crystal  symmetry  functional  remark  average volume per atom [Å³/atom]  experimental value
stishovite (SiO2)  P4_2/mnm  r2SCAN  -  7.8  volume 7.76 Å³/atom (diffraction)
tetragonal GaTe  I4/mcm  MACE-MPA-0 (machine-learned potential)  -  28.7  GaTe (C2/m): volume 29.94 Å³/atom (diffraction)
tetragonal CsTl3Sn2Cl12  P-4m2  PBEsol  -  27.7  -
monoclinic ordered FeAl0.5Ga0.5F5  C2/m  SevenNet-0 (machine-learned potential)  -  12.8  -
tetragonal In2SbBi  P4mm  vdW-DF-cx  -  29.5  -
Ti3SnS8  P-3m1  PBE+D3(BJ)  -  19.3  -
zinc-blende AgCl  -  PET-MAD-S 1.6 (machine-learned potential)  -  26.9  AgCl (Fm-3m): volume 21.33 Å³/atom (diffraction)
Al2PAs  R3m  LDA  -  21.3  -
monoclinic Zn6TeS2Se3  C2  PBEsol  -  22.1  -
orthorhombic Zr2BC2  Fmmm  PET-OMAD-S (machine-learned potential)  -  11.7  -
HfSiN2O  Cm  MACE-MPA-0 (machine-learned potential)  -  14.3  -
rhombohedral MnTiO3  R3c  rigid-ion Morse (force field)  not the ground state  10.8  MnTiO3 (R-3): volume 10.89 Å³/atom (diffraction)
perovskite MgGeO3  -  PBEsol  -  9.3  MgGeO3 (C2/c): volume 10.88 Å³/atom (293 K, diffraction)
TiVSi2  Immm  PBEsol  -  13.5  -
B3 AlP  -  PBE+rVV10L  -  20.7  -
VMn7N2  P4/mmm  LDA  doubtful  9.9  -